First-principles data

Task: estimate the HSE06 result for K₄AgCu₃F₁₂ (space group Im3̄m, No. 229).
Answer: calculated E_g 0.06 eV

Task: estimate the HSE06 result for C₇H₃AgN₂O₂S (space group P2₁/c, No. 14).
Answer: calculated E_g 2.99 eV

Q: What does r2SCAN give for TaNi₄Zn₅ (space group P4/mmm, No. 123)?
A: The calculated E_g is 0.00 eV.

Task: estimate the r2SCAN result for CaMg₃GeN₄ (space group Cm, No. 8).
Answer: calculated E_g 1.61 eV

Task: estimate the GW (G0W0@r2SCAN) result for ZnFeAlO4 (space group Imma).
Answer: calculated E_g 3.08 eV

Task: estimate the r2SCAN result for Y2ZnTiO6 (space group P21/c).
Answer: calculated E_g 3.49 eV

Q: What does r2SCAN give for MnZnSb (space group P2₁/m, No. 11)?
A: The calculated E_g is 0.00 eV.

Q: What does HSE06 give for FeNi₄Ir₂ (space group C2/m, No. 12)?
A: The calculated E_g is 0.00 eV.

Q: What does r2SCAN give for Pt12Si5 (space group P4/n)?
A: The calculated E_g is 0.00 eV.

Q: What does HSE06 give for Ba3Np2PuO9 (space group C2/m)?
A: The calculated E_g is 2.80 eV.

Task: estimate the HSE06 result for Zr₁₅N₁₆ (space group P1̄, No. 2).
Answer: calculated E_g 0.00 eV

Task: estimate the HSE06 result for CrVO4-type TiPO4 (space group Cmcm).
Answer: calculated E_g 3.24 eV

Task: estimate the r2SCAN+rVV10 result for Ca3As4 (space group Fdd2).
Answer: calculated E_g 0.68 eV

Task: estimate the HSE06 result for Ni2TiSn (space group Cmcm).
Answer: calculated E_g 0.00 eV
When Ni2TiSn (Heusler, Fm-3m) is measured, the band gap is 0 eV (a metal, no gap).

Q: What does HSE06 give for MnAsO₄ (space group Pnc2, No. 30)?
A: The calculated E_g is 2.01 eV.

Q: What does HSE06 give for MnI₂ (space group P3̄m1, No. 164)?
A: The calculated E_g is 3.27 eV.
In experiments on MnI2 (P-3m1), the band gap is 4.4 eV (film, 1 layer, scanning tunnelling microscopy and spectroscopy).